Relaxed structures from a DFT study of Ir on Ce's site in CeO2 (Fm-3m)

They can include metastable forms and reference structures, such as a clean host or a free molecule. Learned potentials proposed many of the starting structures, and made any amorphous part.

A periodic cell (Ce38IrO78, charge +2, atomic moments summing to 0.9 μB), relaxed in r2SCAN:
117
Lattice="-8.1565 5.4377 8.1565 -8.1565 -8.1565 5.4377 8.1565 5.4377 8.1565" pbc="T T T"
O -1.627 -1.635 1.62
Ce -2.749 -0.088 2.726
O -1.347 1.347 3.925
O 1.386 1.377 4.047
O -4.09 -4.096 4.112
O -4.085 -1.388 4.079
O -4.079 1.329 4.079
O -1.351 -1.364 4.175
Ce -5.442 -0.016 5.428
Ce 0.006 -0.007 5.426
Ce -2.693 2.701 5.402
Ce -5.398 -5.403 5.482
Ce -2.725 -2.721 5.479
Ce 2.744 2.735 5.458
O -6.695 -6.881 6.714
O -1.353 1.355 6.728
O -6.785 -4.1 6.808
O -4.078 -4.075 6.824
O -6.808 -1.362 6.804
O -4.086 -1.361 6.803
O -1.352 -1.361 6.803
O -6.786 1.376 6.797
O -4.078 1.351 6.784
O 1.362 1.357 6.779
O -4.023 4.05 6.77
O -1.329 4.077 6.793
O 1.413 4.077 6.796
O 4.206 4.071 6.802
O -6.696 4.158 6.895
Ce -8.114 -5.451 8.144
Ce -2.723 -0.001 8.128
Ce -5.401 2.677 8.124
Ce -0.004 2.732 8.134
Ce -5.442 -2.707 8.177
Ce -8.163 0.002 8.172
Ir -7.892 5.435 8.163
Ce -2.732 5.434 8.163
Ce 2.706 5.434 8.162
O -1.351 -1.357 9.432
O -7.166 4.234 9.38
O -9.495 -4.11 9.5
O -6.796 -4.071 9.514
O -4.078 -4.051 9.527
O -9.521 -1.412 9.518
O -6.808 -1.318 9.52
O -4.084 -1.335 9.527
O -9.524 1.233 9.54
O -4.088 1.372 9.493
O -1.387 1.377 9.485
O 1.329 1.367 9.492
O -6.806 1.453 9.536
O -4.224 4.091 9.516
O -1.445 4.085 9.514
O 1.281 4.076 9.519
O 3.953 4.07 9.513
Ce -0.101 0.057 10.822
Ce -8.17 -2.722 10.875
Ce -2.747 -2.634 10.881
Ce -10.904 -0.037 10.889
Ce -5.476 0.022 10.877
Ce -8.258 2.657 10.943
Ce 2.681 2.692 10.885
Ce -2.751 2.751 10.877
Ce -0.013 5.435 10.888
Ce -5.401 5.476 10.921
O -1.622 -1.091 11.99
O -12.377 -1.379 12.248
O -6.874 -1.363 12.246
O -4.203 -1.357 12.249
O 1.349 1.261 12.229
O -4.099 1.372 12.215
O -1.369 1.48 12.223
O 1.35 4.031 12.242
O -6.786 4.071 12.162
O -4.069 4.107 12.248
O -1.364 4.127 12.245
O 1.358 6.785 12.249
O -9.6 -1.372 12.25
O -9.545 1.339 12.281
O -6.83 1.346 12.271
O -4.063 6.814 12.269
O -1.339 6.823 12.263
O 0.993 -1.52 12.384
Ce -2.75 0.011 13.52
Ce -8.161 -0.017 13.63
Ce -5.444 2.723 13.602
Ce -0.007 2.712 13.591
Ce -2.709 5.455 13.617
Ce 0.043 8.165 13.619
O -1.028 -1.71 14.612
O -1.354 1.231 14.945
O -4.08 1.364 14.926
O -9.486 -1.363 14.971
O -6.743 -1.363 14.966
O -3.95 -1.356 14.961
O -12.177 -1.338 14.994
O -9.511 1.36 15.037
O -6.794 1.357 14.984
O -6.801 4.077 14.96
O -4.078 4.077 14.961
O -1.358 4.075 14.959
O -4.083 6.789 14.992
O -1.355 6.918 14.976
O -1.029 9.859 15.313
Ce -5.411 -0.021 16.305
Ce -8.15 2.722 16.338
Ce -2.707 2.698 16.303
Ce -5.445 5.429 16.318
Ce -10.85 0.013 16.362
Ce -2.751 8.14 16.399
O -6.769 1.337 17.714
O -4.061 1.34 17.652
O -4.07 4.046 17.672
O -4.097 6.78 17.705
O -9.503 1.369 17.84
O -6.786 4.08 17.76
Ce -5.401 2.674 19

A periodic cell (Ce19IrO40, charge +5), relaxed in r2SCAN with forces of up to 0.16 eV/Å left:
60
Lattice="-2.7188 5.4377 8.1565 8.1565 5.4377 2.7188 -8.1565 5.4377 -2.7188" pbc="T T T"
O -6.571 6.677 -1.351
O -4.256 4.014 -1.3
O -3.988 6.734 -1.306
Ce -2.732 2.718 0.028
Ce 0.038 5.413 0.019
Ce -5.336 5.415 0.135
Ce -2.762 7.993 0.054
O -0.949 1.206 1.089
O -1.357 9.399 1.329
O 0.042 9.709 1.275
O -1.314 3.938 1.432
O 1.463 4.065 1.359
O -1.347 6.645 1.436
O -4.046 6.737 1.391
O -6.771 6.752 1.36
O 1.377 6.865 1.375
O -4.007 9.461 1.359
O -4.022 4.037 1.456
Ce 0.099 2.701 2.736
Ce 2.797 5.396 2.716
Ce -5.412 8.139 2.721
Ce -2.727 10.828 2.746
Ce -2.677 5.351 2.806
Ce -0.008 7.937 2.865
O 1.407 9.409 3.942
O -4.058 6.777 4.04
O -1.362 12.192 3.967
O 1.417 4.035 4.079
O 1.432 6.692 4.136
O 4.217 6.765 4.083
O -6.805 9.466 4.095
O -4.07 9.511 4.088
O -1.359 9.45 4.057
O -4.066 12.172 4.091
O -1.283 3.998 4.219
O -1.321 6.717 4.207
O -9.573 9.715 4.471
Ce 2.755 8.094 5.447
Ce -2.721 8.205 5.39
Ce -0.003 10.829 5.372
Ce -2.651 13.487 5.373
Ce 0.059 5.375 5.497
Ce -5.45 10.849 5.461
O -4.176 6.781 6.67
O 1.362 9.489 6.695
O -1.325 12.261 6.732
O 1.341 6.763 6.839
O -4.141 9.497 6.831
O -1.364 9.548 6.779
O 1.347 12.203 6.759
O -4.02 12.373 6.83
O -1.463 6.894 6.936
O 4.097 9.432 6.938
Ce 2.632 10.88 8.01
Ce 0.056 13.491 8.133
Ir -2.283 5.748 8.227
Ce 0.106 8.202 8.165
O 1.553 9.444 9.468
O 1.351 12.187 9.496
O 4.401 10.855 9.64

A periodic cell (Ce19IrO40, charge +5), relaxed in r2SCAN with forces of up to 0.36 eV/Å left:
60
Lattice="-2.7188 5.4377 8.1565 8.1565 5.4377 2.7188 -8.1565 5.4377 -2.7188" pbc="T T T"
O -6.897 6.877 -1.513
O -4.279 4.075 -1.372
O -4.11 6.811 -1.326
Ce -2.783 2.806 -0.083
Ce -5.445 5.467 -0.011
Ce -2.732 8.058 0.005
O 0.879 9.802 1.059
O -1.317 3.896 1.279
O 1.462 4.141 1.277
O -1.276 6.69 1.332
O -6.767 6.756 1.287
O -4.033 6.807 1.347
O 1.452 6.864 1.309
O -4.015 9.558 1.269
O -4.067 4.137 1.386
Ce 2.829 5.422 2.642
Ce 0.073 2.732 2.673
Ce -2.678 5.408 2.728
Ce 0.15 7.927 2.741
Ce -5.382 8.152 2.674
O -1.942 8.866 2.659
Ce -2.924 10.958 2.771
O -9.283 9.202 3.81
O -1.307 4.049 3.936
O 6.955 6.225 3.925
O -1.378 9.45 3.872
O 1.432 4.009 3.999
O 1.48 6.71 4.04
O 4.177 6.872 4.038
O -6.7 9.51 4.045
O 1.379 9.459 3.957
O -1.373 12.215 3.974
O -4.057 6.808 4.093
O -4.1 9.572 4.092
O -4.163 12.268 4.055
O -1.263 6.735 4.214
Ce 0.101 5.284 5.35
Ce -2.798 8.146 5.383
Ce 2.724 8.203 5.422
Ce -5.503 10.91 5.423
Ce 0.074 10.874 5.379
Ce -2.624 13.542 5.39
O -1.355 9.297 6.641
O -4.169 9.595 6.748
O 1.387 9.562 6.732
O -1.342 12.028 6.726
O 1.383 12.223 6.705
O 1.23 6.823 6.775
O -4.098 12.364 6.777
O -3.957 6.902 6.919
O 4.126 9.529 6.94
O -1.552 6.279 6.964
Ce 0.044 13.527 8.005
Ce 0.07 8.208 8.135
Ce -2.707 10.824 8.086
Ce 2.765 10.904 8.131
Ir -2.709 5.654 8.154
O 1.545 9.474 9.447
O 1.448 12.228 9.423
O 4.38 9.812 9.998

A periodic cell (Ce19IrO40, charge +5), relaxed in r2SCAN with forces of up to 0.17 eV/Å left:
60
Lattice="-2.7188 5.4377 8.1565 8.1565 5.4377 2.7188 -8.1565 5.4377 -2.7188" pbc="T T T"
O -7.202 6.663 -1.465
O -4.187 6.812 -1.356
O -4.055 4.056 -1.322
Ce -2.739 8.119 -0.083
Ce -2.727 2.766 0.09
Ce -5.339 5.455 0.092
O -0.888 9.968 0.927
O 1.593 9.725 1.118
O 1.36 4.014 1.321
O -6.761 6.839 1.27
O -3.904 9.513 1.333
O -4.05 4.109 1.371
O -1.335 4.274 1.399
O -4.04 6.799 1.414
O 1.468 6.825 1.354
O -1.297 7.032 1.368
Ce 2.783 5.432 2.699
Ce 0.076 8.129 2.723
Ce -5.392 8.166 2.707
Ce -2.745 10.966 2.692
Ce -0.074 2.82 2.786
Ce -2.683 5.488 2.772
O -1.363 9.517 3.877
O 1.359 6.802 4.04
O 4.011 6.802 4.043
O 1.384 9.527 3.987
O 1.445 4.111 4.075
O -1.288 6.841 4.14
O -6.882 9.475 4.072
O -4.093 9.535 4.072
O -4.101 12.217 4.053
O -1.364 12.223 4.133
O -1.318 4.094 4.184
O -4.025 6.816 4.235
O 6.593 7.083 4.291
Ce -2.668 8.252 5.337
Ce 0.121 5.449 5.367
Ce 2.725 8.16 5.411
Ce -5.474 10.816 5.431
Ce 0.021 10.902 5.367
Ce -2.812 13.493 5.383
Ir -10.409 10.847 5.451
O -1.319 9.483 6.694
O 4.115 9.526 6.722
O 1.415 12.19 6.722
O 1.379 6.8 6.767
O -4.043 9.284 6.793
O 1.381 9.511 6.768
O -4.112 12.04 6.799
O -1.326 12.272 6.804
O -1.765 15.042 6.925
O -1.174 6.551 7.031
O -3.638 6.249 7.314
Ce 0.07 8.243 8.123
Ce 2.749 10.773 8.108
Ce -2.684 10.871 8.146
Ce 0.154 13.447 8.141
O 3.871 9.228 9.302
O 1.306 9.528 9.482
O 1.565 12.218 9.461

A periodic cell (Ce19IrO40, charge +4, atomic moments summing to 0.9 μB), relaxed in r2SCAN with forces of up to 0.23 eV/Å left:
60
Lattice="-2.7188 5.4377 8.1565 8.1565 5.4377 2.7188 -8.1565 5.4377 -2.7188" pbc="T T T"
O -6.624 6.638 -1.532
O -4.211 4.067 -1.356
O -4.029 6.814 -1.309
Ce -2.769 2.758 -0.081
Ce -5.373 5.443 0.064
Ce -2.727 8.107 0.099
O 0.937 9.662 1.224
O -6.788 6.772 1.296
O 3.987 6.786 1.331
O 1.324 6.886 1.332
O -4.165 9.522 1.331
O -1.319 3.829 1.359
O -4.071 4.082 1.416
O 1.445 4.064 1.371
O -1.355 6.58 1.418
O -4.067 6.769 1.367
O -1.596 9.202 1.621
Ce 0.06 2.71 2.707
Ce 2.749 5.45 2.707
Ce -5.445 8.146 2.696
Ce -2.757 10.783 2.706
Ce -2.704 5.367 2.781
Ce -0.103 8.041 2.807
O 7.212 6.361 3.692
O -1.372 12.218 3.901
O -4.063 6.776 4
O 1.366 9.466 3.977
O -1.309 4.017 4.123
O 1.335 4.051 4.053
O 1.415 6.751 4.096
O 4.216 6.808 4.061
O -6.759 9.509 4.057
O -4.099 9.523 4.065
O -4.108 12.214 4.078
O -1.349 6.764 4.219
O -1.386 9.512 4.163
O -9.391 9.667 4.239
Ce 0.089 5.381 5.405
Ce 2.737 8.145 5.438
Ce -2.833 8.236 5.409
Ce -0.002 10.826 5.383
Ce -5.473 10.941 5.444
Ce -2.671 13.521 5.37
Ir -10.523 10.885 5.455
O -4.33 7.088 6.573
O 1.389 9.548 6.736
O -1.331 12.225 6.701
O 1.254 6.821 6.809
O -1.353 9.428 6.833
O -4.129 9.708 6.806
O 1.359 12.235 6.777
O -4.027 12.458 6.814
O -1.775 6.654 6.961
O 4.11 9.489 6.96
Ce 2.716 10.97 8.119
Ce 0.029 13.534 8.109
Ce 0.121 8.253 8.178
Ce -2.698 10.869 8.159
O 1.528 9.523 9.479
O 4.466 9.996 9.992

A periodic cell (Ce19IrO40, charge +4, atomic moments summing to 0.9 μB), relaxed in r2SCAN with forces of up to 0.25 eV/Å left:
60
Lattice="-2.7188 5.4377 8.1565 8.1565 5.4377 2.7188 -8.1565 5.4377 -2.7188" pbc="T T T"
O -4.252 4.076 -1.319
O -4.011 6.788 -1.33
O -6.536 7.132 -1.073
Ce -2.807 2.776 -0.024
Ce -0.035 5.438 0.007
Ce -5.45 5.532 0.063
Ce -2.764 8.085 0.079
O 1.066 10.033 1.095
O -1.341 9.476 1.242
O 4.029 6.832 1.347
O -1.387 3.934 1.37
O -4.114 4.103 1.427
O 1.374 4.293 1.361
O -4.106 6.797 1.401
O 1.302 7.024 1.355
O -4.089 9.511 1.394
O -1.405 6.712 1.469
O -6.851 6.78 1.474
Ce 2.741 5.497 2.739
Ce -2.779 10.809 2.734
Ce 0.073 2.783 2.755
Ce -2.741 5.377 2.791
Ce -0.077 8.101 2.79
Ce -5.477 8.162 2.754
O 7.261 6.481 3.828
O -1.415 12.212 3.934
O -1.444 9.471 4.048
O 1.306 9.49 3.966
O -1.34 4.052 4.116
O 1.361 4.098 4.095
O -4.118 6.793 4.101
O 1.373 6.774 4.101
O 4.202 6.813 4.08
O -9.697 9.485 4.113
O -6.878 9.525 4.093
O -4.125 9.506 4.116
O -4.161 12.192 4.072
O -1.377 6.788 4.277
Ce -0.048 10.833 5.41
Ce -2.706 13.493 5.37
Ce -0.013 5.396 5.462
Ce -2.82 8.169 5.469
Ce 2.685 8.153 5.452
Ce -5.512 10.899 5.456
O -1.376 12.158 6.738
O -4.114 6.71 6.842
O 1.198 6.83 6.818
O -1.419 9.369 6.804
O -4.189 9.532 6.809
O 1.335 9.551 6.761
O -4.069 12.315 6.83
O 1.305 12.257 6.835
O 4.053 9.479 6.915
O -1.659 6.498 7.266
Ce 2.638 10.941 8.12
Ce -0.049 13.582 8.118
Ce 0.024 8.236 8.252
O 1.442 9.518 9.533
O 4.215 9.726 9.688
Ir 5.297 10.753 10.765

A periodic cell (Ce19IrO40, charge +7, atomic moments summing to 1.8 μB), relaxed in r2SCAN with forces of up to 0.17 eV/Å left:
60
Lattice="-2.7188 5.4377 8.1565 8.1565 5.4377 2.7188 -8.1565 5.4377 -2.7188" pbc="T T T"
Ir -7.803 5.423 -2.364
O -4.126 4.064 -1.294
O -6.755 6.623 -1.325
O -4.118 6.799 -1.312
Ce -2.796 2.83 0.017
Ce -2.791 8.06 0.03
Ce -5.344 5.434 0.159
O -1.027 9.604 0.91
O 1.405 4.044 1.311
O -6.818 6.82 1.315
O 1.346 6.824 1.318
O -4.009 9.509 1.323
O -1.363 4.034 1.404
O -4.057 6.795 1.414
O -1.375 6.796 1.434
O 1.38 9.661 1.392
O -4.056 4.075 1.461
Ce 0.024 2.784 2.74
Ce 2.757 5.439 2.671
Ce -5.471 8.178 2.697
Ce -2.785 10.869 2.667
Ce -2.718 5.431 2.811
Ce 0.012 8.063 2.754
O 7.163 6.628 3.746
O -1.424 9.5 3.877
O -1.42 12.239 3.899
O 4.174 6.816 4.03
O 1.345 9.472 4.029
O -4.141 12.194 4.041
O 1.376 4.096 4.051
O -4.12 6.821 4.083
O 1.386 6.761 4.057
O -6.944 9.51 4.091
O -4.147 9.542 4.057
O -1.337 4.054 4.194
O -1.35 6.806 4.22
Ce -2.759 8.264 5.323
Ce -0.062 10.862 5.322
Ce -2.743 13.481 5.336
Ce 0.01 5.427 5.423
Ce 2.682 8.123 5.433
Ce -5.513 10.882 5.445
O -4.231 6.639 6.689
O -1.418 9.463 6.681
O 1.254 9.499 6.698
O -1.404 12.237 6.692
O 1.263 12.238 6.701
O 1.228 6.799 6.803
O -4.133 9.489 6.792
O -4.125 12.343 6.799
O 4.031 9.473 6.955
O -1.785 15.044 7.129
O -1.696 6.639 7.164
Ce 2.489 10.869 7.917
Ce 0.01 8.186 8.146
Ce -2.735 10.875 8.136
Ce -0.015 13.536 8.136
O 1.484 9.479 9.441
O 1.326 12.247 9.438
O 4.278 10.859 9.693

A periodic cell (Ce38IrO78, charge +7, atomic moments summing to 1.8 μB), relaxed in r2SCAN:
117
Lattice="-8.1565 5.4377 8.1565 -8.1565 -8.1565 5.4377 8.1565 5.4377 8.1565" pbc="T T T"
Ce -2.75 -0.005 2.748
O -1.355 -1.365 3.936
O -1.363 1.376 3.943
O -4.075 -4.081 4.088
O -4.065 -1.349 4.053
O -4.068 1.339 4.067
O 1.397 1.384 4.073
Ce -2.721 -2.725 5.444
Ce -5.432 -0.035 5.426
Ce 0.01 0.001 5.431
Ce -2.729 2.723 5.421
Ce -5.378 -5.389 5.456
Ce 2.696 2.705 5.455
O -1.354 -1.368 6.742
O -1.358 1.358 6.715
O 4.216 4.049 6.75
O -6.818 -4.146 6.78
O -4.093 -4.087 6.761
O -6.831 -1.372 6.781
O -4.09 -1.369 6.76
O 1.352 1.349 6.773
O -6.77 1.389 6.78
O -4.071 1.357 6.8
O -4.223 4.059 6.803
O -1.409 4.081 6.797
O 1.399 4.086 6.787
O -6.73 -6.974 6.874
O -7.202 4.158 7.169
Ce -5.513 -2.704 8.097
Ce -2.717 0 8.092
Ce 0.001 2.738 8.111
Ce -8.155 -5.369 8.222
Ce -8.165 0.018 8.176
Ce -5.383 2.639 8.175
Ce -2.729 5.422 8.178
Ir -7.778 5.422 8.544
O -9.162 4.172 9.105
O -4.172 -4.096 9.43
O -4.163 -1.361 9.441
O -9.528 -4.062 9.52
O -6.854 -4.053 9.504
O -1.412 -1.363 9.485
O -9.54 -1.317 9.525
O -6.845 -1.308 9.506
O -4.083 1.339 9.506
O -6.806 1.432 9.541
O -1.35 1.361 9.468
O 1.337 1.361 9.488
O -1.357 4.067 9.509
O 1.409 4.071 9.494
O 4.186 4.059 9.514
O -9.557 1.419 9.571
O -4.089 4.043 9.558
O -6.748 4.223 9.59
Ce -2.96 -2.729 10.639
Ce 0.004 0.1 10.758
Ce -8.179 -2.688 10.887
Ce -10.89 -0.017 10.904
Ce -5.476 0.007 10.886
Ce -2.712 2.698 10.865
Ce 2.72 2.711 10.882
Ce 0.019 5.379 10.854
Ce -8.157 2.644 10.96
Ce -5.277 5.423 11.048
O -1.484 -1.527 12.119
O -6.811 -1.365 12.244
O -4.089 -1.345 12.192
O -1.385 1.223 12.2
O 1.368 1.258 12.19
O -1.34 3.989 12.244
O 1.366 4.009 12.231
O -1.312 6.728 12.238
O 1.367 6.758 12.223
O -12.368 -1.365 12.255
O -9.577 -1.367 12.259
O -9.505 1.352 12.286
O -6.821 1.351 12.268
O -4.103 1.371 12.258
O -6.769 4.063 12.264
O -4.029 4.071 12.296
O -4.019 6.791 12.31
O -1.146 -2.749 12.427
O 1.042 -1.527 12.631
Ce 0.029 8.029 13.51
Ce -5.422 -2.717 13.579
Ce -8.159 -0.029 13.638
Ce -2.83 0.107 13.608
Ce -5.465 2.72 13.649
Ce -0.013 2.689 13.575
Ce -2.685 5.41 13.635
O -0.968 -1.512 14.631
O -6.73 -1.378 14.949
O -12.227 -1.359 15.006
O -9.503 -1.384 14.964
O -3.945 -1.349 14.951
O -1.407 1.305 14.959
O -9.528 1.351 15.044
O -6.821 1.351 15.031
O -4.108 1.356 14.96
O -6.822 4.065 15.018
O -4.085 4.068 14.989
O -1.351 4.108 14.968
O -4.091 6.769 15.005
O -1.365 6.956 14.968
Ce -10.857 -0.035 16.313
Ce -5.436 -0.015 16.328
Ce -8.182 2.705 16.342
Ce -2.729 2.741 16.337
Ce -5.452 5.411 16.317
Ce -2.817 8.052 16.349
O -4.095 1.363 17.687
O -4.105 4.044 17.711
O -4.103 6.774 17.683
O -9.571 1.305 17.842
O -6.8 1.32 17.797
O -6.818 4.072 17.812
Ce -5.418 2.704 19.012

A periodic cell (Ce38IrO78, charge +6, atomic moments summing to 2.7 μB), relaxed in r2SCAN:
117
Lattice="-8.1565 5.4377 8.1565 -8.1565 -8.1565 5.4377 8.1565 5.4377 8.1565" pbc="T T T"
O -1.414 -1.398 1.233
Ce -2.769 -0.012 2.779
O 1.363 1.376 3.87
O -1.348 -1.343 4.037
O -1.394 1.396 4.037
O -4.005 -4.004 4.082
O -4.071 -1.325 4.09
O -4.098 1.351 4.093
Ce -5.214 -5.212 5.441
Ce -5.452 -0.007 5.446
Ce -0.003 0.007 5.428
Ce 2.702 2.723 5.423
O -7.004 -7.03 5.475
Ce -2.659 -2.663 5.47
Ce -2.738 2.711 5.45
O -9.121 -7.133 6.733
O 1.331 1.353 6.695
O -6.753 -4.208 6.812
O -4.001 -4.003 6.817
O -6.809 -1.384 6.803
O -4.08 -1.324 6.809
O -1.342 -1.347 6.807
O -6.811 1.44 6.81
O -4.108 1.39 6.824
O -1.38 1.36 6.763
O 4.06 4.039 6.779
O -4.215 4.086 6.789
O -1.432 4.097 6.803
O 1.338 4.079 6.8
Ce -2.746 0.007 8.146
Ce -0.031 2.744 8.114
Ce -5.444 -2.68 8.183
Ce -8.175 -0.003 8.167
Ce -5.442 2.702 8.168
Ce 2.715 5.415 8.155
Ce -8.195 -5.345 8.251
O -9.512 -4.06 9.523
O -4.092 -4.089 9.512
O -6.821 -4.036 9.534
O -4.094 -1.378 9.53
O -9.518 -1.343 9.514
O -6.804 -1.289 9.523
O -4.1 1.363 9.514
O -1.378 1.373 9.495
O 1.307 1.354 9.454
O -6.803 1.49 9.544
O 4.064 4.04 9.533
O -4.189 4.069 9.533
O -1.425 4.085 9.508
O 1.334 4.071 9.507
O -7.123 4.414 9.453
O -1.385 -1.342 9.578
O -9.545 1.364 9.553
Ce -2.77 -2.748 10.849
Ce -0.034 0.081 10.758
Ce -8.162 -2.683 10.904
Ce -10.849 -0.013 10.876
Ce -5.431 0.008 10.893
Ce -8.159 2.671 10.947
Ce -2.733 2.699 10.873
Ce 2.695 2.741 10.859
Ce -0.015 5.404 10.87
Ce -5.362 5.394 10.974
O -6.751 -1.366 12.25
O -3.974 -1.367 12.235
O -12.236 -1.321 12.226
O -1.359 1.214 12.207
O 1.392 1.347 12.198
O -1.352 3.99 12.237
O -6.767 4.058 12.229
O -4.066 4.06 12.236
O 1.354 4.052 12.24
O -1.358 6.759 12.239
O 1.335 6.771 12.242
O -9.512 -1.353 12.255
O -6.789 1.346 12.263
O -4.061 1.338 12.254
O -9.476 1.373 12.276
O -4.069 6.763 12.262
O -1.107 -1.739 12.375
Ce -10.906 -2.707 13.599
Ce -8.147 -0.01 13.631
Ce -2.738 -0.003 13.593
Ce -5.437 2.686 13.63
Ce 0.014 2.687 13.582
Ce -2.706 5.385 13.606
Ce -0.021 8.082 13.564
O -4.065 1.317 14.941
O -9.575 -1.362 14.962
O -6.767 -1.381 14.962
O -3.952 -1.382 14.966
O -12.387 -1.317 14.986
O -1.36 1.248 14.955
O -6.788 1.349 15.012
O -9.481 1.364 15.019
O -4.08 4.046 14.955
O -1.343 4.018 14.951
O -6.814 4.064 14.992
O -4.127 6.75 14.96
O -1.397 6.753 14.955
O -1.411 9.435 15.117
O 0.995 9.779 15.091
Ce -10.865 -0.013 16.345
Ce -5.441 -0.028 16.319
Ce -8.159 2.699 16.345
Ce -2.717 2.714 16.299
Ce -5.467 5.407 16.294
Ce -2.855 8.016 16.322
Ir -0.34 10.523 16.327
O -4.069 1.352 17.664
O -4.08 4.034 17.659
O -4.134 6.739 17.683
O -9.53 1.33 17.759
O -6.77 1.323 17.755
O -6.797 4.073 17.787
Ce -5.356 2.69 18.937
O -6.694 4.197 20.555

A periodic cell (Ce19IrO40, charge +7, net moment 2 μB), relaxed in HSE06 with forces of up to 0.11 eV/Å left:
60
Lattice="-2.7188 5.4377 8.1565 8.1565 5.4377 2.7188 -8.1565 5.4377 -2.7188" pbc="T T T"
O -6.562 6.545 -1.358
O -4.23 4.006 -1.251
O -4.009 6.735 -1.278
Ce 0.04 5.431 0.024
Ce -2.766 2.8 0.067
Ce -2.784 7.948 0.054
Ce -5.306 5.4 0.203
O -0.915 1.303 0.976
O -0.084 9.625 1.124
O -6.781 6.783 1.339
O -4.043 9.455 1.336
O -1.444 9.476 1.317
O 1.478 4.022 1.358
O -4.027 6.726 1.43
O 1.416 6.839 1.36
O -4.011 4.037 1.485
O -1.313 3.986 1.474
O -1.323 6.687 1.455
Ce 2.823 5.397 2.691
Ce -5.407 8.139 2.725
Ce -2.802 10.818 2.736
Ce 0.079 2.77 2.778
Ce -2.65 5.379 2.858
Ce 0.008 7.922 2.867
O 1.405 9.417 3.902
O -1.401 12.19 3.906
O -1.359 9.456 4.043
O 1.398 4.059 4.083
O 1.449 6.702 4.122
O -4.054 6.793 4.104
O 4.219 6.776 4.066
O -6.745 9.437 4.101
O -4.053 9.524 4.081
O -4.112 12.159 4.079
O -1.285 6.737 4.235
O -1.292 4.002 4.278
O -9.307 9.936 4.705
Ce -0.029 10.853 5.332
Ce -2.691 13.391 5.301
Ce 2.737 8.074 5.433
Ce -2.694 8.296 5.363
Ce 0.128 5.37 5.479
Ce -5.483 10.841 5.482
O -4.166 6.488 6.655
O 1.321 9.457 6.653
O 1.337 12.167 6.731
O -1.325 12.346 6.7
O -4.156 9.442 6.83
O -1.379 9.63 6.752
O -4.041 12.315 6.83
O 1.297 6.756 6.851
O 4.081 9.426 6.94
O -1.615 7.003 7.03
Ce 2.571 10.814 7.909
Ce 0.119 13.447 8.142
Ce 0.103 8.219 8.16
Ir -2.256 5.772 8.285
O 1.55 9.431 9.419
O 1.42 12.188 9.463
O 4.491 10.766 9.68

A periodic cell (Ce19IrO40, charge +6, net moment 3 μB), relaxed in HSE06 with forces of up to 0.11 eV/Å left:
60
Lattice="-2.7188 5.4377 8.1565 8.1565 5.4377 2.7188 -8.1565 5.4377 -2.7188" pbc="T T T"
O -6.559 6.499 -1.397
O -4.232 3.99 -1.27
O -3.993 6.728 -1.294
Ce -2.734 2.736 0.049
Ce 0.036 5.424 0.024
Ce -2.779 7.966 0.048
Ce -5.3 5.387 0.181
O -0.905 1.323 1.009
O -0.076 9.659 1.177
O -6.775 6.766 1.341
O -1.446 9.455 1.339
O 1.486 4.015 1.364
O -4.034 6.724 1.391
O 1.38 6.845 1.359
O -4.045 9.451 1.354
O -4.012 4.025 1.478
O -1.299 3.977 1.463
O -1.337 6.673 1.451
Ce 2.809 5.394 2.712
Ce -5.412 8.129 2.715
Ce 0.082 2.737 2.764
Ce -2.661 5.361 2.832
Ce -2.785 10.805 2.757
Ce -0.007 7.936 2.867
O 1.413 9.414 3.923
O -1.394 12.179 3.93
O -4.045 6.773 4.037
O 1.395 4.049 4.084
O 1.443 6.704 4.122
O 4.234 6.761 4.079
O -1.357 9.448 4.071
O -6.768 9.45 4.092
O -4.062 9.504 4.088
O -4.1 12.153 4.089
O -1.292 6.727 4.221
O -1.288 3.988 4.253
O -9.401 9.889 4.631
Ce -2.681 13.413 5.31
Ce 2.744 8.087 5.443
Ce -2.72 8.24 5.38
Ce -0.006 10.834 5.362
Ce 0.109 5.371 5.476
Ce -5.479 10.835 5.473
O -4.196 6.728 6.663
O 1.352 9.477 6.684
O -1.313 12.322 6.702
O 1.31 6.76 6.841
O -4.153 9.489 6.834
O -1.365 9.612 6.773
O 1.363 12.183 6.761
O -4.03 12.346 6.832
O 4.09 9.419 6.942
O -1.565 6.987 7.009
Ce 2.638 10.858 7.987
Ce 0.104 13.451 8.136
Ir -2.298 5.765 8.233
Ce 0.12 8.219 8.153
O 1.562 9.431 9.444
O 1.346 12.169 9.481
O 4.46 10.871 9.638

A periodic cell (Ce19IrO40, charge +5), relaxed in HSE06 with forces of up to 0.11 eV/Å left:
60
Lattice="-2.7188 5.4377 8.1565 8.1565 5.4377 2.7188 -8.1565 5.4377 -2.7188" pbc="T T T"
O -4.152 4.052 -1.299
O -4.278 6.815 -1.29
Ce -2.704 2.72 0.018
Ce -0.001 5.442 0.021
Ce -2.841 8.024 0.038
Ce -5.377 5.359 0.117
Ir -0.29 10.564 0.051
O -6.799 6.811 1.182
O -1.366 9.472 1.187
O 1.047 9.883 1.33
O -1.346 3.993 1.42
O 1.407 4.028 1.378
O -4.044 4.058 1.411
O -1.344 6.752 1.422
O 1.413 6.883 1.372
O -4.067 9.476 1.373
O -4.079 6.74 1.452
Ce 2.772 5.436 2.733
Ce -5.44 8.176 2.733
Ce -0.02 2.812 2.821
Ce -2.687 5.44 2.796
Ce 0.023 8.124 2.777
Ce -2.729 10.883 2.761
O -1.381 9.531 4.014
O 1.385 4.102 4.103
O 7.188 6.461 4.064
O 1.43 6.78 4.086
O 4.227 6.783 4.077
O -6.898 9.535 4.102
O 1.386 9.48 4.068
O -4.12 9.564 4.093
O -4.064 12.246 4.097
O -1.384 12.281 4.075
O -1.306 4.09 4.171
O -1.3 6.84 4.15
O -4.069 6.857 4.184
O -9.819 9.772 4.264
Ce 0.081 5.466 5.422
Ce -2.735 8.252 5.397
Ce -5.484 10.886 5.449
Ce -0.005 10.928 5.399
Ce 2.767 8.152 5.465
Ce -2.736 13.575 5.452
O 1.344 12.272 6.738
O 1.405 6.842 6.821
O -1.295 6.917 6.781
O -4.107 9.411 6.82
O -1.352 9.643 6.765
O 1.394 9.581 6.782
O -4.174 12.184 6.823
O -1.38 12.364 6.801
O 4.109 9.535 6.895
O -3.865 6.483 7.002
O -1.6 6.599 8.093
Ce 0.137 8.345 8.111
Ce 2.743 10.919 8.146
Ce 0.024 13.586 8.155
O 1.425 9.537 9.495
O 1.461 12.266 9.476
O 4.092 9.501 9.728
